| crystal | symmetry | method | B0 [GPa] | experiment |
|---|---|---|---|---|
| YbAgGe | P-62m | HSEsol | 70 | - |
| η-TiNi3 | P63/mmc | MS2 | 219 | - |
| paraelectric caesium dihydrogen phosphate | - | MS2, Reuss's bound, as under hydrostatic pressure | 21 | - |
| hcp cobalt metal | - | r²SCAN0 | 125 | bulk modulus 191.4 GPa (300 K) |
| galena (lead sulphide) | Fm-3m, #225 | revTPSS | 57 | bulk modulus 59.33 GPa (rock salt, single crystal, from stiffness constants) |
| ZnWO4 | P2/c | PBE+U | 135 | bulk modulus 145 GPa (wolframite, powder, high-pressure x-ray diffraction) |
| KI | Fm-3m | DFT (r2SCAN) | 12 | bulk modulus 12.15 GPa (rock salt, single crystal, 298 K, adiabatic, ultrasonic pulse) |
| alpha-Sn | Fd-3m | AM05 | 40 | bulk modulus 43 GPa (diamond cubic (alpha)) |
| wolframite indium orthotantalate | P2/c, #13 | r²SCAN, Reuss's bound at 300 K | 185 | bulk modulus 179 GPa (wolframite) |
| beta-gallium monosulfide | P63/mmc, #194 | LAK, Reuss's bound, as under hydrostatic pressure | 41 | bulk modulus 37 GPa |
| hübnerite (manganese tungsten oxide) | - | DFT-PBE | 119 | bulk modulus 131 GPa (single crystal, high-pressure single-crystal diffraction of Macavei and Schulz) |
| cubic potassium trifluorocobaltate(II) | - | r²SCAN+U, Reuss's bound at 300 K | 77 | bulk modulus 77.3 GPa (perovskite, 298 K, adiabatic, ultrasonic pulse) |
| zincite (zinc monoxide) | - | optB86b-vdW | 138 | bulk modulus 143.5 GPa (zincite, single crystal, 298 K, adiabatic) |
| CsCl-type CsBr | Pm-3m | LAK | 19 | bulk modulus 15.93 GPa (CsCl structure, 298 K, from single-crystal elastic constants) |
| hexagonal lanthanum(III) oxide | - | r²SCAN0 | 128 | bulk modulus 113 GPa (A-type hexagonal) |
| pyrope garnet Mg3Al2Si3O12 | - | DFT-PBE | 156 | bulk modulus 169 GPa (pyrope, 300 K) |
| rutile germanium oxide | P42/mnm, #136 | PET-MAD, Reuss's bound at 300 K, on a structure that the potential relaxed and DFT didn't | 218 | bulk modulus 258.85 GPa (rutile, 293 K, adiabatic, Hill average of single-crystal constants, ultrasonic pulse) |
| rhombohedral Bi2Se3 | R-3m | rVV10, Reuss's bound, as under hydrostatic pressure | 36 | bulk modulus 32.9 GPa (powder, equation-of-state fit) |